First-principles data

BaAs2 (Pc) by r2SCAN+rVV10 and r2SCAN -> single-crystal elastic constant C11 70.0 GPa, single-crystal elastic constant C12 24.2 GPa, single-crystal elastic constant C13 27.1 GPa, single-crystal elastic constant C22 59.4 GPa, single-crystal elastic constant C23 22.0 GPa, single-crystal elastic constant C33 69.7 GPa
rhombohedral BiFeO3 (R3c) by PBEsol+U -> single-crystal elastic constant C11 234 GPa, single-crystal elastic constant C12 132 GPa, single-crystal elastic constant C13 63.5 GPa, single-crystal elastic constant C33 153 GPa, single-crystal elastic constant C44 44.5 GPa, single-crystal elastic constant C14 17.8 GPa; vs experimental value: C11 215 GPa (by acoustic pump-probe spectroscopy, on a single crystal), C44 40 GPa (by acoustic pump-probe spectroscopy, on a single crystal)